Simulation summary

Q: What does r2SCAN meta-GGA give for ScB6 (space group Pm-3m)?
A: The total magnetic moment per atom is 0.0 μB/atom.

Task: estimate the r2SCAN meta-GGA result for the (112) surface of Ag3ZnIn (space group P-1).
Answer: surface formation energy 0.8 J m⁻²

Q: What does r2SCAN, Reuss's bound at 300 K give for Sc3NiSi3 (space group C2/m)?
A: The r2SCAN Reuss-averaged bulk modulus at 300 K is 113.6 GPa.

Measurements on Ag2Pd14Te9 (I4/m) find a density of 9.993 g/cm³ (lukkulaisvaaraite, calculated from X-ray cell).
Q: What does GGA-PBEsol give for lukkulaisvaaraite (Ag2Pd14Te9)?
A: The crystallographic density Dx is 10.08 g/cm^3, the energy above the lowest-energy combination of other phases is 23 meV atom⁻¹ and the D(EF) is 0.38 per eV per atom.

As measured, In2Ge2O7 (C2/m) has a volume of 12.73 Å³/atom (300 K, diffraction).
Task: estimate the HSE06 hybrid DFT result for In2Ge2O7 (space group Fd-3m).
Answer: volume per atom 10 Å^3/atom

Q: What does r2SCAN meta-GGA give for Li2PbGeO4 (space group I-42m)?
A: The largest principal value of the r2SCAN BTE lattice thermal conductivity tensor at 300 K is 2.71 W/m-K.

Q: What does HSE06 hybrid DFT give for SbO(PO4) (space group C2/c)?
A: The E_form is -1.8 eV atom⁻¹.

Task: estimate the r2SCAN+rVV10 result for a (001)-oriented surface of BaHfN2 (space group P4/nmm).
Answer: ionisation energy 2.2 eV

Task: estimate the r2SCAN meta-GGA result for CaFe2O4-type BaLa2O4.
Answer: shear modulus of elasticity 42 GPa and Young modulus 109 GPa

Q: What does r2SCAN meta-GGA give for Ra2Y2O5 (space group Pbam)?
A: The r2SCAN-calculated ε_inf is 3.92.

In experiments on MgSiN2 (Pna21), the thermal conductivity is 21.9 W/(m K) (ceramic) and the thermal conductivity is 23 W/(m K) (ceramic, 300 K).
Task: estimate the HSE06 hybrid DFT result for orthorhombic MgSiN2 (space group Pna21).
Answer: lattice thermal conductivity κa at 300 K (Boltzmann transport, HSE06 hybrid functional) 53.64 W/m-K, HSE06-BTE κl ∥ b at 300 K 61.18 W/m-K, κL along c at 300 K (HSE06, phonon BTE) 60.84 W/m-K, phonon mean free path at 50% cumulative lattice thermal conductivity at 300 K (BTE, HSE06) 215.6 nm, average lattice thermal conductivity without isotope scattering at 300 K from the Boltzmann transport equation using HSE06 61.25 W/m-K and HSE06-BTE ratio of four-phonon to total scattering for heat-conducting modes at T = 300 K 2.1 %

Task: estimate the r2SCAN meta-GGA result for the (101) surface of KBaBO3 (space group C2/m).
Answer: surface formation energy 0.5 J m⁻²

Task: estimate the r2SCAN meta-GGA result for Sm2InTe (space group Cmcm).
Answer: mean free path above which phonons carry half of the heat at 300 K (Boltzmann transport, r²SCAN) 29.7 nm and fractional four-phonon contribution to the inverse lifetime of heat-carrying phonons at 300 K from Boltzmann transport theory at the r2SCAN level 10.9 %

Task: estimate the GGA-PBEsol result for TiNb4Mo3 (space group R-3m).
Answer: shear modulus of elasticity 68 GPa and Young modulus 185 GPa

Q: What does Boltzmann equation in r2SCAN+rVV10, with Ga's mass set to 114.8 give for GaSbS4 (space group P2/m) (temperature: 300, mass of: Ga, mass: 114.8)?
A: The relative coherence contribution to the lattice thermal conductivity at 300 K (BTE, r2SCAN, one element's mass changed) is 3.00 %, the 4-phonon to total scattering rate ratio τ_4ph⁻¹/τ_tot⁻¹ for heat-carrying modes with one element's mass rescaled (phonon BTE, r2SCAN, 300 K) is 5.0 %, the mean free path Λ50 at which the normalized cumulative κ_lat reaches 0.5 (r²SCAN BTE, one element's mass modified, T = 300 K) is 42.7 nm, the a-axis lattice thermal conductivity κ_lat at 300 K with mass substitution on one element (r2SCAN, phonon BTE) is 6.29 W/m-K, the κL along b at 300 K (r2SCAN, phonon BTE, modified mass for one element) is 6.70 W/m-K and the c-axis lattice thermal conductivity at 300 K from the Boltzmann transport equation in r2SCAN with the atomic mass of one element altered is 1.67 W/m-K.

Q: What does r2SCAN meta-GGA give for Y4SnTe3 (space group Cmmm) (wavelength: 300, thickness: 10)?
A: The color coordinate b* is 1, the C*ab is 2, the solar-weighted absorptance of a planar surface is 57 %, the T_vis (daylight, 10 nm thick film) is 46 %, the spectral width of the hyperbolic region is 0.00 eV and the polarization contrast in reflectance at 300 nm is 1 points.

Q: What does r2SCAN+rVV10 give for AgRhS2 (space group R-3m)?
A: The bulk modulus B is 103 GPa.

Task: estimate the Boltzmann equation in r2SCAN+rVV10 result for Bi4Te3S3 (space group R3m).
Answer: proportion of κL due to wave-like phonon tunnelling at 300 K (Boltzmann equation, r2SCAN) 11.86 %, mean relative phonon linewidth at 300 K (dispersion-corrected r2SCAN) 4.3 % and orientation-averaged phonon thermal conductivity at 300 K from r²SCAN Boltzmann transport calculations 1.62 W/m-K

Q: What does r2SCAN meta-GGA give for CsCl-type RhBe?
A: The total magnetic moment per atom is 0.0 μB/atom.

Task: estimate the r2SCAN meta-GGA result for YTiP (space group P4/nmm).
Answer: maximum local magnetic moment 0.18 μB, volume magnetization μ0M 0.11 T, magnitude of the spin polarisation of the Fermi-level density of states 5 % and energy of the lowest non-ferromagnetic order relative to the ferromagnetic state 7 meV per magnetic atom

Task: estimate the DFT-LDA result for A15 Nb3Al (space group Pm-3n).
Answer: total magnetic moment per atom 0.0 μB/atom

Task: estimate the r2SCAN meta-GGA result for a (100)-oriented surface of Fe13Si2 (space group P-1).
Answer: electron work function 4.1 eV

Q: What does r2SCAN+rVV10 give for a (100)-oriented surface of spinel MgSc2Se4 (differently terminated) (remark: may be polar)?
A: The surface formation energy is 0.8 J m⁻².

Task: estimate the HSE06 hybrid DFT result for Al2CTe (space group I-42d).
Answer: theoretical smallest direct gap 1.40 eV and theoretical electronic band gap Eg with SOC included 1.26 eV